Computed values

At the r²SCAN level, monoclinic ordered NbAs0.75P0.25 in Cm shows a lattice constant a of 12.17 Å, a lattice constant b of 3.435 Å, a lattice constant c of 6.846 Å, a density of 7.583 g/cm³, a mean distance to the nearest neighbour of 2.576 Å and a β of the conventional cell of 106.3 °.
According to PBEsol, ThCr2Si2-type BaPd2As2 in I4/mmm has a lattice constant a of 4.454 Å, a lattice constant c of 10.46 Å, a density of 8.007 g/cm³, a mean distance to the nearest neighbour of 2.730 Å and a shortest distance between two atoms of 2.554 Å. Measurements on BaPd2As2 (I4/mmm) find a = 4.489, c = 10.322 Å (ThCr2Si2-type tetragonal, single crystal, 300 K, powder X-ray diffraction).
At the PBEsol level, a substitutional palladium impurity at the platinum site (Pd_Pt) (10-fold site) in trigonal PtNi3GeSi in P3m1 (25% Pd) shows a lattice constant a of 3.944 Å, a lattice constant c of 11.04 Å, a mean distance from the doped site to its 10 nearest neighbours of 2.525 Å and a change in volume per atom of -0.644 %.
According to PBE, Pb4Ti2Sb2O13 in Imm2 has a lattice constant a of 7.427 Å, a lattice constant b of 7.477 Å and a lattice constant c of 10.59 Å.